First-principles data

C10H4Bi2S2 (P21/c) was studied in r2SCAN+D3(BJ), where its distance from sulfur to the closest atom in its first coordination shell equals 1.707 Å and its longest S–neighbour distance in the first coordination sphere equals 1.742 Å.

α-NiMoO4 (+1.6% biaxial strain in the (001) plane) was studied in r2SCAN+rVV10, where its hole eff. mass (directional harmonic avg.) equals 1.423 m_e, its largest atomic spin magnetic moment equals 1.664 μ_B, its strain-induced change in total energy equals 4.042 meV per atom and its mean in-plane stress σ_∥ (positive = tensile) equals 3.269 GPa. As measured, unstrained NiMoO4 (C2/m) has an ordered moment of 1.45 μB (for Ni, 1.5 K, neutron powder diffraction).

Cu2SnTe3 (Cc) (Cc order) was studied in DFT-r2SCAN, where its ΔH_f equals -0.18 eV atom⁻¹. Experiment gives Cu2SnTe3 (phase not stated) a formation enthalpy of -118.7 kJ/mol (298 K, EMF).

MgZrZn (P4/nmm) was studied in r2SCAN+rVV10, where its ΔH_f equals -0.14 eV atom⁻¹.

Ba3Sc4O9 (R-3) was studied in DFT-PBEsol, where its mean atomic volume equals 14.2 Å^3/atom.

Zr3V2C3N2 (I4/mmm) was studied in DFT (LDA), where its mean density of states in a window of roughly ±0.2 eV centred on E_F equals 0.520 states/eV per atom.

La10Ag8ZnAu (I4/mmm) was studied in SevenNet-0 (machine-learned potential), where its ΔH_f equals -0.33 eV atom⁻¹.

ordered GdCuAl0.5Ga2.5 (Amm2) was studied in HISS, where its mean density of states in a window of roughly ±0.2 eV centred on E_F equals 0.201 states/eV per atom and its largest atomic spin magnetic moment equals 7.138 μ_B.